| crystal | space group | functional | remark | result | experiment |
|---|---|---|---|---|---|
| S3 Se2 Te1 Zn6 | C2, monoclinic | r²SCAN | - | formation energy from the elements -0.8 eV atom⁻¹ | - |
| Ba1 Cu2 S3 Se1 Ti1 | P1, triclinic | r²SCAN+D3(BJ)-ATM | doubtful | orientationally averaged electronic relative permittivity ε_r,∞ 7.479; direction-averaged n(0) 2.735 | - |
| AlSb | P42/mnm | r²SCAN | without LO-TO splitting | highest Γ-point phonon frequency 333 cm^-1 | AlSb (F-43m): highest zone-centre phonon 319 cm⁻¹ (infrared reststrahlen reflectivity) |
| Sn1 Ti3 | P4/mmm, tetragonal | LDA (VWN) | - | density of electronic states g(E) within roughly 0.2 eV on either side of the Fermi level 1.509 states/eV per atom; Fermi velocity averaged over the Fermi surface 1.954 10⁵ m/s | - |